Calculated properties

Within DFT-r2SCAN, cubic Mg3P2 (Ia-3) (treated as non-magnetic) is found to have an atomic volume of 22 Å³ per atom. As measured, Mg3P2 (Ia-3) has a volume of 21.65 Å³/atom (diffraction). cubic AlZr4Se8 (F-43m) was studied in DFT-r2SCAN, where its atomic volume equals 25 Å³ per atom. GeSi2Se6 (Ibam) was studied in r2SCAN+rVV10, where its atomic volume equals 28 Å³ per atom. Within revTPSS, ScPd15Cu4 (P4/mmm) is found to have an atomic volume of 14 Å³ per atom. Within DFT-HSE06, dolomite-type BaTi(BO3)2 is found to have an atomic volume of 12 Å³ per atom. Experiment gives it a volume of 11.92 Å³/atom (diffraction). cubic SmTh3N4 (Pm-3m) was studied in DFT-r2SCAN, where its atomic volume equals 17 Å³ per atom. Within r2SCAN+rVV10, Cs4SeBr2 (I41/amd) is found to have an atomic volume of 48 Å³ per atom. tetragonal Al2SeO6 (P4_2/mnm) was studied in DFT-r2SCAN, where its atomic volume equals 9 Å³ per atom. Within DFT-r2SCAN, rhombohedral Y4Ti3SnO14 (R-3m) is found to have an atomic volume of 12 Å³ per atom. hexagonal Pu2Sn (P6_3/mmc) was studied in DFT-r2SCAN, where its atomic volume equals 28 Å³ per atom. Within HSEsol, MgGe26Te27 (Fm-3m) is found to have an atomic volume of 26 Å³ per atom. Ni6InTe2 (I4mm) was studied in DFT (LDA), where its atomic volume equals 14 Å³ per atom. Within DFT-HSE06, tetragonal Zr8Ge7WO32 (I-4) is found to have an atomic volume of 10 Å³ per atom. Within DFT-r2SCAN, orthorhombic Tm2V3Ge4 (Pnma) is found to have an atomic volume of 17 Å³ per atom. Within DFT-r2SCAN, orthorhombic La3Mg4Si4 (Immm) is found to have an atomic volume of 24 Å³ per atom. Within DFT-r2SCAN, hexagonal BaBeSiO4 (P6_3) (treated as non-magnetic) is found to have an atomic volume of 13 Å³ per atom. rhombohedral Pu6HfO12 (R-3) was studied in DFT-r2SCAN, where its atomic volume equals 15 Å³ per atom. Ta3AlC (Cmcm) was studied in DFT-PBEsol, where its atomic volume equals 15 Å³ per atom. Within r2SCAN+U, tetragonal SrLaFeO4 (P4/nmm) is found to have an atomic volume of 14 Å³ per atom. monoclinic Sr8Bi11PO38 (P2) was studied in r2SCANh, where its atomic volume equals 15 Å³ per atom. Within DFT-r2SCAN, monoclinic AgTi15N8 (Cm) (treated as non-magnetic) is found to have an atomic volume of 12 Å³ per atom. Ag6Cd2Sn (P-1) was studied in r2SCAN+rVV10, where its atomic volume equals 18 Å³ per atom. Within DFT-r2SCAN, trigonal CaBeO2 (P3_121) is found to have an atomic volume of 10 Å³ per atom. orthorhombic Sr8V6O19 (Pmmm) was studied in DFT-r2SCAN, where its atomic volume equals 12 Å³ per atom. Within DFT-r2SCAN, Ti3P-type Nb3Si (P4_2/n) is found to have an atomic volume of 17 Å³ per atom. In the lab, Nb3Si (P42/n) shows a volume of 16.95 Å³/atom (diffraction). Within DFT-r2SCAN, tetragonal Hf4FeSn2 (I4/mcm) is found to have an atomic volume of 22 Å³ per atom. hexagonal CsCdP (P6_3/mmc) was studied in r2SCAN+rVV10, where its atomic volume equals 32 Å³ per atom. monoclinic Ca2Bi2O5 (P2_1/m) was studied in HSEsol, where its atomic volume equals 17 Å³ per atom. Within r2SCAN+U, Ba2CoWO6 (Fm-3m) is found to have an atomic volume of 13 Å³ per atom. Experiment gives Ba2CoWO6 (Fm-3m) a volume of 13.33 Å³/atom (diffraction). monoclinic ZrVO4 (P2/c) was studied in r2SCAN+U+rVV10, where its atomic volume equals 10 Å³ per atom. Within r2SCAN+U, orthorhombic CaBiVO5 (Pbca) is found to have an atomic volume of 15 Å³ per atom. Experimentally, it has a volume of 14.78 Å³/atom (diffraction). Within DFT-r2SCAN, monoclinic HgCd2O3 (C2/m) is found to have an atomic volume of 15 Å³ per atom.